First-principles data

formula & space group & case & experiment & functional & mean atomic volume [Å³ per atom] \\
\hline
nickel oxide & R$\bar{3}$m, #166 & - & NiO (Fm-3m): volume = 9.12 Å³/atom (diffraction) & LDA+U & 9 \\
sodium & Im$\bar{3}$m, #229 & - & volume = 39.49 Å³/atom (293 K, diffraction) & MACE-MPA-0 (machine-learned potential) & 37 \\
Li$_{3}$Cu$_{3}$PAs & P3m1, #156 & uniaxially strained by -1% along [1$\bar{1}$00] & - & DFT-PBEsol & 13 \\
Sn$_{3}$Si$_{3}$N$_{8}$ & C2, #5 & - & - & SevenNet-0 (machine-learned potential) & 13 \\
GaAl$_{2}$N$_{3}$ & Immm, #71 & uniaxially strained by -0.8% along [100] & - & DFT (LDA) & 8 \\
Bi4Se3Te3 & C2 & - & - & DFT-PBEsol & 31 \\
HfZrTiSe6 & P3m1 & - & - & DFT-PBEsol & 20 \\
Ag$_{3}$Cu$_{3}$Sn$_{2}$ & Amm2, #38 & uniaxially strained by +0.5% along [010] & - & SevenNet-0 (machine-learned potential) & 17 \\
gamma-germanium nitride & Fd$\bar{3}$m, #227 & - & - & PET-MAD-S 1.6 (machine-learned potential) & 10 \\
CaAl2SnO6 & R32 & - & - & DFT-r2SCAN & 10 \\
Ti$_{2}$CoMgO$_{6}$ & #146 & uniaxial strain ∥ [1$\bar{1}$00]: +2.4% & - & PET-OMat-S (machine-learned potential) & 11 \\
Hf$_{2}$N$_{2}$O & P$\bar{3}$m1, #164 & - & - & DFT-r2SCAN & 12 \\
Cu$_{4}$Zn$_{4}$AsP$_{3}$ & P$\bar{4}$3m, #215 & - & - & MACE-MPA-0 (machine-learned potential) & 16 \\
Re$_{5}$Ni & Cmmm, #65 & at p = 7.5 GPa & - & DFT-PBE & 14 \\
Y2Ag2Mn3O10 & I4/mmm & - & - & PBE+U & 12 \\
Sc$_{2}$GaAlS$_{6}$ & R3, #146 & uniaxially strained by -1% along [0001] & - & DFT-PBEsol & 19 \\
SnSiO$_{4}$ & Cmmm, #65 & - & - & DFT-PBEsol & 10 \\
CdHgTe$_{2}$ & P3m1, #156 & - & - & PET-MAD-S 1.6 (machine-learned potential) & 35 \\
Hf3Ru3BiAs2 & P3 & +3% biaxial strain in the (0001) plane & - & MACE-MPA-0 (machine-learned potential) & 18 \\
tungsten & Fm$\bar{3}$m, #225 & - & W (Im-3m): volume = 15.85 Å³/atom (diffraction) & AM05 & 16 \\
rock-salt hafnium carbide & - & (110) in-plane biaxial strain of -1% & - & optB88-vdW & 12 \\
HfTiO4 & I-4m2 & +1% biaxial strain in the (110) plane & - & CHGNet 0.3.0 (machine-learned potential) & 13 \\
NbWCN & P3m1, #156 & - & - & DFT-r2SCAN & 11 \\
cobalt(II) telluride & P6$_{3}$/mmc, #194 & at p = 2 GPa & - & DFT-PBEsol & 16 \\